Computed values

r2SCAN with independent particles and G0W0's gap, at 589 nm gives rocksalt CaO (space group #225) (gap: G0W0, wavelength: 589, thickness: 500) a refractive index at 589 nm (for photon energies below the direct gap) of 1.78 and a birefringence Δn at 589 nm for a photon energy below the direct gap of 0.000.

r²SCAN predicts that HfSnSi4O12 (space group C2/c) has a volume of 12.9 Å3/atom.

r²SCAN predicts that KScSe2 (space group R-3m) has an E_form of -1.88 eV per atom.

r2SCAN with independent particles and HSE06's gap, at long wavelengths gives KNaNbOF5 (space group P4/nmm) an independent-particle birefringence Δn in the long-wavelength limit of 0.128 and a static refractive index in the independent-particle approximation of 1.48.

r²SCAN gives Ta8B11 (space group Imm2) a solar absorptivity of a planar surface of 43 %, a daylight transmittance at a film thickness of 10 nm of 21.4 %, a −ε1/ε2 at 555 nm of 0.00, a reflectance at 555 nm of 52 % and a polarization contrast in reflectance at 555 nm of 4 points.

r²SCAN predicts that LaScGe2O7 (space group #14) has an E_form of -2.76 eV per atom.

r2SCAN+rVV10 predicts that β-BaZn2As2 has a ρ of 6.13 g/cm^3, a formation energy with respect to competing phases of 27 meV/atom, a cohesive energy (E_coh) of 3.16 eV per atom and a density of states at the Fermi level of 0.01 per eV per atom.

r2SCAN+U gives CrP2O7 (space group #2) an E_form of -2.29 eV per atom.

r2SCAN+rVV10 predicts that CaB2C6 (space group #191) has a volume of 11.4 Å3/atom.

HSE06 gives orthorhombic NaTaO3 (space group #62) a theoretical band-gap energy of 4.17 eV. Measurements on NaTaO3 (Pnma) find an optical gap of 4.0 eV (at room temperature, from the onset of optical absorption).

r²SCAN predicts that the (0001) facet of TlScS2 (space group #194) has an ionization energy of 4.30 eV.

r²SCAN predicts that AuCu3-type LuGa3 has a volume of 18.0 Å3/atom. Experimentally, it has a volume of 18.11 Å³/atom (diffraction).

the Bethe-Salpeter equation for an X-ray absorption spectrum (on r2SCAN's bands) gives HoPO4 (space group I41/amd) a BSE absorption cross-section at the first O K-edge peak of 2.62 Mb.

r²SCAN predicts that LaMg4Ag2 (space group I4/mmm) has a ρ of 4.84 g/cm^3, a formation energy with respect to competing phases of 115 meV/atom, a cohesive energy (E_coh) of 2.46 eV per atom and a density of states at the Fermi level of 0.39 per eV per atom.

r2SCAN+U predicts that R-phase BiFeO3 has a volume of 12.5 Å3/atom. Measurements on it find a volume of 12.40 Å³/atom (10 K, diffraction).

HSE06 gives Ba2YTaO6 (space group I4/m) a volume of 15.0 Å3/atom.